Calculations on GaBAsSb in Pmm2 (at a pressure of 6 GPa) with PET-MAD-S 1.6 (machine-learned potential) yield a mean atomic volume of 19 Å³ per atom. With SG4, we obtain for BaSrZn4 in Immm a mean atomic volume of 26 Å³ per atom. With PET-OMAD-S (machine-learned potential), we obtain for RhCu in P4/nmm a mean atomic volume of 13 Å³ per atom. Calculations on TiRh2In in P4/mmm with r2SCAN+rVV10 yield a mean atomic volume of 16 Å³ per atom. Experiment gives BiNbO4 (P-1) a volume of 13.55 Å³/atom (diffraction). Calculations on bismuth niobate (BiNbO4) in I41/amd with DFT (r2SCAN) yield a mean atomic volume of 16 Å³ per atom. Calculations on Ag3CuAl4 in P4/mmm with DFT (PBEsol) yield a mean atomic volume of 15 Å³ per atom. Calculations on GaBr2I in C2/m (at a pressure of 1 GPa) with HSE06+D3 yield a mean atomic volume of 36 Å³ per atom. With DFT (PBEsol), we obtain for Ta3NbN4 in Pmm2 a mean atomic volume of 11 Å³ per atom.